* gamma TiAl, uniaxial strain ∥ [001]: -2%: HISS volume per atom 15.8 A^3/atom
* trigonal ordered ScIn0.5Ga0.5O3 [P-3m1], P = 3 GPa: r2SCAN meta-GGA volume per atom 12.0 A^3/atom
* In3Ga2P3As2 [Imm2], +2% biaxial strain in the (001) plane: DFT-LDA volume per atom 24.4 A^3/atom
* HfTiSi [P4/nmm]: TM volume per atom 16.9 A^3/atom
* tetragonal Cd2 Ga1 Li1 S4 [I-42m]: SevenNet-0 (machine-learned potential) volume per atom 23.4 A^3/atom
* rhombohedral ordered CaS0.5Se0.5 [R-3m], uniaxial strain ∥ [0001]: -0.75%: DFT (PBEsol) volume per atom 23.7 A^3/atom
* rhombohedral As1 B5 N2 P2 [R3m]: PET-OMat-S (machine-learned potential) volume per atom 9.9 A^3/atom
* rhombohedral Mg4 Se2 Sn1 Te3 [R3m], ε_biax = -1% in the (0001) plane: r2SCAN+rVV10 volume per atom 24.6 A^3/atom
* tetragonal Ca1 Li2 O1 S1 [P4/mmm]: r2SCAN+D4 volume per atom 14.4 A^3/atom
* inverse perovskite La3InO: DFT-LDA volume per atom 24.5 A^3/atom
* hexagonal CdTe: Stillinger-Weber (force field) volume per atom 34.4 A^3/atom [expt.: CdTe (F-43m): volume 34.01 Å³/atom (diffraction)]
* hexagonal C2 Hf1 Si1 [P63mc]: r2SCAN meta-GGA volume per atom 13.1 A^3/atom
* monoclinic Mo5 Nb4 Ta2 W1 [Cm]: DFT (PBEsol) volume per atom 16.3 A^3/atom
* trigonal F6 Hf1 Li2 [P-31m]: DFT (PBEsol) volume per atom 10.9 A^3/atom [expt.: volume 11.06 Å³/atom (293 K, diffraction)]
* Ag7Si [Fm-3m]: vdW-DF-cx volume per atom 16.7 A^3/atom
* rhombohedral Be1 Mg2 Te5 Zn2 [R3m], uniaxial strain ∥ [1-100]: -2.4%: r2SCAN meta-GGA volume per atom 29.0 A^3/atom
* rhombohedral Cs1 Nb1 O3 [R3m]: SevenNet-l3i5 (machine-learned potential) volume per atom 15.8 A^3/atom [expt.: Cs1 Nb1 O3 (P21/c): volume 18.67 Å³/atom (diffraction)]
* rhombohedral Al4 Co1 Ru2 [R-3m], uniaxial strain ∥ [11-20]: +1%: PET-OMat-S (machine-learned potential) volume per atom 14.5 A^3/atom
* orthorhombic Ag1 Cu3 Y1 Zn2 [Fmm2]: r2SCAN+rVV10 volume per atom 15.1 A^3/atom
* cubic Ca2 O6 Sc1 Ta1 [Fm-3m]: DFT-LDA volume per atom 12.5 A^3/atom
* tetragonal Mg2 O1 S1 [I-42d]: MACE-MPA-0 (machine-learned potential) volume per atom 17.0 A^3/atom
* triclinic Al6 As1 N2 P2 Sb1 [P1]: r2SCAN meta-GGA volume per atom 17.9 A^3/atom
* Fr2PdH6 [Fm-3m]: r2SCAN meta-GGA volume per atom 21.5 A^3/atom
* BeCu2GeSe2S2 [C2]: r2SCAN meta-GGA volume per atom 18.6 A^3/atom